Calculated properties

formula & space group & case & theory & remark & result & observed \\
\hline
NbSe2 & - & 2D form, in-plane εxx = εyy = -1.2% & DFT-PBE & - & density of states within about 0.2 eV of the Fermi level 0.891 states/eV per atom; energy relative to the unstrained cell 4.188 meV/atom; mean in-plane stress, positive in tension -1.496 N/m & - \\
pyrite-type OsS2 & - & - & LAK & - & computed smallest direct gap 0.798 eV & - \\
GeBiAsTe4 & I-4m2 & - & AM05 & - & computed band gap 0.00 eV & - \\
FeCoNi2B2 & Fmm2 & +2.4% [010] uniaxial strain & DFT-PBEsol & - & volume 8.6 Å³ per atom & - \\
TaNbSe5 & I4mm & at p = 2 GPa & DFT-PBEsol & - & lattice constant a 6.762 Å; lattice constant c 11.36 Å; density 4.274 g/cm³; mean distance to the nearest neighbour 2.398 Å; shortest distance from Nb to its first shell of neighbours 2.352 Å; longest distance from Nb to its first shell of neighbours 2.444 Å & - \\
PdZrP2 & P4/nmm & - & DFT-r2SCAN & - & volume 16.0 Å³ per atom & - \\
MgZnTe2 & P-4m2 & - & PBE+D3(BJ) & - & hole mass (harmonic mean over directions) 0.285 m_e & - \\
anatase (TiO2) & - & - & r2SCANh & - & computed band gap 3.38 eV & band gap = 3.3 eV (anatase, approximate value) \\
PdIr3GeSi3 & Pm & - & DFT-PBEsol & - & density of states within about 0.2 eV of the Fermi level 0.236 states/eV per atom & - \\
CrTaS4 & P-6m2 & - & rev-vdW-DF2 & without LO-TO splitting & highest zone-center phonon 462 cm⁻¹ & - \\
ScTaO4 & Cmc2_1 & +3% [010] uniaxial strain & SevenNet-0 (machine-learned potential) & - & energy relative to the unstrained cell 3.368 meV/atom; uniaxial stress, positive in tension 2.638 GPa & - \\
Mg2HgSeTe2 & I-4m2 & - & HSE06@PBE & - & computed smallest direct gap 1.590 eV & - \\
Mg3ZnO4 & Cmmm & - & LAK & doubtful: it includes the strain energy of another functional's geometry & formation energy -2.68 eV per atom & - \\
InAl2N3 & Cm & - & DFT-PBE & - & electron effective mass 0.22 electron masses & - \\
Ga2TeSe & P-6m2 & at p = 2 GPa & r2SCAN+D3(BJ) & - & volume 25.7 Å³ per atom & - \\
beta-GaSe & P63/mmc & - & DFT (LDA) & - & volume 23.8 Å³ per atom & volume = 24.13 Å³/atom (diffraction) \\